Experiment gives unstrained Fe3Ge (P63/mmc) a volume of 12.21 Å³/atom (diffraction). MACE-MPA-0 (machine-learned potential) predicts that L12 Fe3Ge (+2% biaxial strain in the (001) plane) has an average volume per atom of 12.3 Å^3/atom. rev-vdW-DF2 gives ScSb3Se6 (R-3m) (R3m order with 0% unlike pairs) an E_rel (reference: R3m ordering, 17% unlike pairs) of 2.024 meV per atom. GW (G0W0@HSE06) predicts that Ga2Se2Te (I41md, #109) (-0.75% biaxial strain in the (001) plane) has a calculated bandgap of 3.15 eV. OFR2 gives CaTa7O9 (P4/mmm, #123) a calculated bandgap of 0.00 eV. MGGAC gives Pd4ZnO8 (R-3m, #166) a near-Fermi-level density of states (DOS, window half-width ≈ 0.4 eV) of 0.577 states/eV per atom. TPSS predicts that SrBi2TiO6 (R3) has a direction-averaged hole mass mh (harmonic mean) of 3.066 m₀. LDA predicts that MgZnSn (P63/mmc, #194) has a formation enthalpy of -0.04 eV/atom. PBEsol gives ordered Al0.5Ga0.5N (P3m1, #156) (-1.2% uniaxial strain along [0001]) a CBM effective mass of 0.24 m₀. PET-OMat-S (machine-learned potential) gives Ti5Ru3 (Im-3m) (remark: without LO-TO splitting) a highest Γ-point phonon frequency of 311 cm^-1. HSE06 predicts that NaAlSe2 (I-42d, #122) (-0.8% uniaxial strain along [110]) has a lattice parameter a of 6.558 angstrom, a lattice parameter c of 9.839 angstrom, a ρ of 3.264 g/cm3, a mean nearest-neighbour distance of 2.516 angstrom, a distance from sodium to the closest atom in its first coordination shell of 2.895 angstrom and a distance from sodium to the furthest atom in its first coordination sphere of 2.900 angstrom. MACE-MPA-0+D3(BJ) (machine-learned potential) predicts that ZnSc4As4S (R3m, #160) has an average volume per atom of 26.7 Å^3/atom. rVV10 gives C4Cl3CoO4Ge (R3, #146) (at 1 GPa) (remark: without LO-TO splitting) a highest Γ-point phonon frequency of 2088 cm^-1.